First-principles data

L12 FePt3 (Pm-3m) / HSE06+D3 / average volume per atom: 14.2 Å³/atom [observed: volume = 14.42 Å³/atom (diffraction)]